Calculated properties

With r²SCAN, we obtain for Dy3Cd5 (Cmmm) a volume of 24.4 Å³ per atom.
Calculations on Sc<sub>2</sub>GeO<sub>5</sub> (C2/c) with r²SCAN yield a hole self-trapping energy of 1.07 eV and a depth of the self-trapped hole's level of 2.49 eV.
Calculations on AlNi<sub>4</sub>Y (Cmmm) with r²SCAN yield a net magnetic moment of 0.00 μB per atom.
With r²SCAN+rVV10, we obtain for Cd<sub>2</sub>MgTe<sub>3</sub> (I-4m2) a volume of 34.2 Å³ per atom.
Calculations on a neutral vacancy on the La sublattice in RuLaSi<sub>2</sub> (P2<sub>1</sub>/m) with r²SCAN with the RPA's correction yield an energy of a vacancy of La with the RPA's correction of 4.72 eV.
With PBEsol, we obtain for Cr3C2 (Cmcm) a volume of 8.7 Å³ per atom. In the lab, Cr3C2 (Pnma) shows a volume of 9.02 Å³/atom (diffraction).
Calculations on the MoNb<sub>2</sub>B<sub>2</sub> (201) surface (P4/mbm) with r²SCAN yield an adsorption energy of whole NH3 in r2SCAN of -1.14 eV.
Calculations on 1T-platinum ditelluride with r²SCAN+rVV10 yield a shear modulus of 35 GPa and a Young's modulus of 88 GPa.